First-principles data

Crystal, Space group, System, Functional, Remark, Result, experimental value
orthorhombic B1 In1 Ir2, Cmcm, uniaxially strained by +0.5% along [010], PET-OMat-S (machine-learned potential), -, "strain energy 0.251 meV per atom; uniaxial stress (+ tensile, − compressive) 1.171 GPa", -
tetragonal Cs1 La1 O6 Sn2, P4/mmm, uniaxially strained by -1% along [001], SevenNet-0 (machine-learned potential), -, "strain energy 0.946 meV per atom; uniaxial stress (+ tensile, − compressive) -2.136 GPa", -
NiSbSe4, C2/m, -, rVV10, -, electronic DOS in a window of about ±0.2 eV centered on the Fermi energy 0.609 states/eV per atom, -
hcp Co, P63/mmc, spins parallel, HSE06, -, net spin moment 1.77 Bohr magnetons per atom, Co (P63/mmc): saturation moment per atom 1.72 μB (bulk)
vacancy-ordered double perovskite Rb₂TeCl₆, -, -, r2SCAN0, -, calculated direct band gap 4.484 eV, -
PbHg4Se5, I-4m2, -, AM05, -, volume per atom 30.7 Å³ per atom, -
monoclinic CH₇N₇O₄, Pc, under 1 GPa pressure, LAK, -, CBM effective mass 4.85 mₑ, -
epsilon-Fe, -, uniaxially strained by +3% along [11̄00], HSE06, -, "electronic DOS in a window of about ±0.2 eV centered on the Fermi energy 0.836 states/eV per atom; mean magnitude of the group velocity on the Fermi surface 5.057 10⁵ m/s; strain energy 15.04 meV per atom; uniaxial stress (+ tensile, − compressive) 15.85 GPa", -
orthorhombic Fe5 Mn4 Si3, Imm2, -, HSE06, -, calculated energy gap 0.00 eV, -
Sr2FeNbO6, C2/m, -, PBEsol, not the ground state, volume per atom 12.3 Å³ per atom, -
tetragonal Br1 I3 Na2 Sn1, I4mm, under 6 GPa pressure, r²SCAN, "doubtful: the k-mesh, or the interpolation on it, may be too coarse", hole effective mass (harmonic mean over directions) 0.059 mₑ, -
monoclinic Cd2 F6 Sr1, C2/m, -, r²SCAN, -, CBM effective mass 0.58 mₑ, -
hexagonal C2 Nb1 Ta1, P6̄m2, under 10 GPa pressure, MS0, -, calculated energy gap 0.00 eV, -
orthorhombic B1 Co1, Pnma, "+3% shear, axes [100] and [010]", PET-MAD-S 1.6 (machine-learned potential), -, strain energy 3.850 meV per atom; σ_shear 5.496 GPa, -
tetragonal Al1 Au10 Ca2 Ga1, P4̄m2, -, LDA, -, electronic DOS in a window of about ±0.4 eV centered on the Fermi energy 0.344 states/eV per atom, -
triclinic Hg1 Pb1 Se2 Te2 Zn2, P1, -, HSE06, -, formation enthalpy -0.49 eV/atom, -
tetragonal Co1 Nd2 O4, I4/mmm, -, PBEsol+SOC, doubtful, electronic DOS in a window of about ±0.2 eV centered on the Fermi energy 1.830 states/eV per atom; largest atomic spin magnetic moment 2.678 μ_B; maximum absolute site-resolved orbital moment m_orb 2.157 μ_B, -
hexagonal Nb1 Te2, P6̄m2, uniaxially strained by -3% along [11̄00], r2SCAN+D3(BJ), -, strain averaged over the two transverse directions 0.787 %, -
Ag2SiS3, Cmc21, -, PET-MAD-S 1.6 (machine-learned potential), -, frequency of the lowest Γ-point optical mode (negative values denote imaginary frequencies) 14.74 cm^-1, -
Zr7Mo, P4/mmm, -, MS0, -, calculated energy gap 0.00 eV, -
monoclinic Ag1 O8 S2 Y1, C2/m, fixed AgInS₂O₈ cell, PBEsol, -, median optical excitation energy 10.52 eV, -
Ti4Ga2Sn5Ge, Cm, -, vdW-DF-C09, doubtful: it includes the strain energy of another functional's geometry, formation enthalpy -0.30 eV/atom, -
triclinic C₄H₁₂Br₆O₄Ta₂, P1̄, under 0.5 GPa pressure, LDA, -, calculated direct band gap 2.438 eV, -
tetragonal C1 S2, P4₂/mnm, under 1.5 GPa pressure, LDA, -, frequency of the lowest Γ-point optical mode (negative values denote imaginary frequencies) 78.25 cm^-1, -
orthorhombic Ni1 S3 Y1, Pnma, -2% (001) biaxial strain, r²SCAN, -, electronic DOS in a window of about ±0.4 eV centered on the Fermi energy 0.429 states/eV per atom, -
Ti4Ir2Co, R-3m, -, PET-OMat-S (machine-learned potential), without LO-TO splitting, top zone-centre optical mode 265 cm^-1, -
hexagonal F1 O1 Y1, P6₃/mmc, -, SevenNet-0 (machine-learned potential), -, formation enthalpy -3.62 eV/atom, "F1 O1 Y1 (R-3m): formation enthalpy -1235 kJ/mol (powder, 298 K, oxide melt drop solution calorimetry)"
tetragonal Se1 Sn1 Te1 Zn1, I4̄m2, -, MACE-MPA-0 (machine-learned potential), -, formation enthalpy -0.26 eV/atom, -
cubic Ag1 Cu7, Fm3̄m, -, RPA@PBEsol, doubtful: it includes the strain energy of another functional's geometry, formation enthalpy 0.06 eV/atom, -
hexagonal S2 Se1 Zn3, P6₃mc, under 6 GPa pressure, PBEsol, -, frequency of the lowest Γ-point optical mode (negative values denote imaginary frequencies) 34.57 cm^-1; ⟨ε∞⟩ 6.384; direction-averaged n(0) 2.527, -
BaCaMnCoO5, I4/mmm, +2% uniaxial strain along [001], r²SCAN, -, calculated energy gap 0.00 eV, -
tetragonal P2 Rh5 Y2, P4/mmm, -, r2SCAN+rVV10, doubtful, electronic DOS in a window of about ±0.2 eV centered on the Fermi energy 0.454 states/eV per atom, -